Crystal	Symmetry	Theory	Remark	Result	lab value
tetragonal Y2VO8P	I-4m2, no. 119	r²SCAN+U	-	B_0 142 GPa	-
hexagonal Sn4Mn6MgAs2	P6/mmm, no. 191	DFT-r2SCAN	-	density ρ 6.56 g/cm^3; cohesive energy 3.20 eV/atom; N(E_F) 0.451 per eV per atom	-
triclinic YbPSO7	P1, no. 1	the learned potential PET-OMATPES, at its own relaxed structure and not DFT's	-	V_0 (MLIP-relaxed structure) 15.37 Å³/atom; MLIP formation energy (MLIP-relaxed structures) -2.315 eV/atom; energy relative to competing phases from a machine-learning potential at its own optimized geometries 53 meV per atom	-
cubic Li2NaSb	Fm-3m, no. 225	DFT-r2SCAN	-	high-frequency dielectric constant ε_∞ (r2SCAN) 7.73	-
α-sodium aluminate	-	r²SCAN+rVV10	-	volume per atom 9.3 Å³/atom	-
YbH3	Fm-3m	DFT-r2SCAN	-	heat of formation -0.50 eV/atom	-
trigonal Co2RbGeO6	P312, no. 149	r²SCAN+rVV10	the magnetic order is undecided	maximum atomic magnetic moment μ_max 0.88 μB; μ_0M 0.00 T; min(E_non-FM) − E_FM 0.0 meV per magnetic atom	-
monoclinic Nb3Cl7	Cm, no. 8	r²SCAN+rVV10	-	magnetic moment per atom 0.00 μ_B/atom	-
monoclinic HeCdV2O6	C2/m, no. 12	DFT-HSE06	-	calculated E_g 4.14 eV	-
CaCu3Co4O12	Im-3	r²SCAN+U	-	maximum atomic magnetic moment μ_max 0.06 μB; μ_0M 0.03 T; magnitude of the spin polarisation of the Fermi-level density of states 32 %; min(E_non-FM) − E_FM 12 meV per magnetic atom	-
BaNiP2	Cmcm	DFT-r2SCAN	-	B_0 44 GPa	-
CsAuBrCl2	P4/mmm	r²SCAN+rVV10	-	magnetic moment per atom 0.00 μ_B/atom	-
rhombohedral tungsten difluoride dioxide	R3m, no. 160	r²SCAN+rVV10	-	density ρ 5.27 g/cm^3; E_compound − E_competing phases 61 meV per atom; cohesive energy 5.75 eV/atom	-
tetragonal Hg2Sr2Te3F2	I-4m2, no. 119	DFT-r2SCAN	-	volume per atom 27.7 Å³/atom	-
tetragonal OsTi2	I4/mmm, no. 139	r²SCAN+rVV10	-	heat of formation -0.52 eV/atom	-
tetragonal cesium silver indium bromide	P4/mmm, no. 123	HSEsol	-	calculated smallest direct gap 1.58 eV; density ρ 4.87 g/cm^3; E_compound − E_competing phases 20 meV per atom	Cs2AgInBr6 (Fm-3m): optical gap = 2.36 eV (powder, diffuse reflectance)
cubic InSm3N	Pm-3m, no. 221	DFT-r2SCAN	4f moments left out	magnetic moment per atom 0.00 μ_B/atom	-
orthorhombic NbAgRb2S4	Fddd, no. 70	DFT-r2SCAN	-	volume per atom 30.1 Å³/atom	volume = 29.60 Å³/atom (diffraction)
rhombohedral LaLiSe2	R-3m, no. 166	DFT-r2SCAN	-	volume per atom 26.1 Å³/atom	-
tetragonal Al3CuLa	I4mm, no. 107	DFT-r2SCAN	-	density ρ 4.80 g/cm^3; E_compound − E_competing phases -31 meV per atom; cohesive energy 4.23 eV/atom; N(E_F) 0.27 per eV per atom	-
monoclinic ordered UAs0.5P0.5	C2/c, no. 15	r²SCAN+rVV10	the crystal is unstable	energy released on reaction with ice 2.45 eV per molecule	-
monoclinic Ni3WP2	P21/m, no. 11	DFT-PBE	-	density ρ 9.75 g/cm^3; E_compound − E_competing phases 29 meV per atom; cohesive energy 5.36 eV/atom; N(E_F) 0.38 per eV per atom	-
orthorhombic RhMn2Cl6	Pnnm, no. 58	r²SCAN+rVV10	-	density ρ 3.68 g/cm^3; E_compound − E_competing phases 82 meV per atom; cohesive energy 3.60 eV/atom	-
tetragonal In2AgLiSe4	I-4, no. 82	r²SCAN+rVV10	-	magnetic moment per atom 0.00 μ_B/atom	-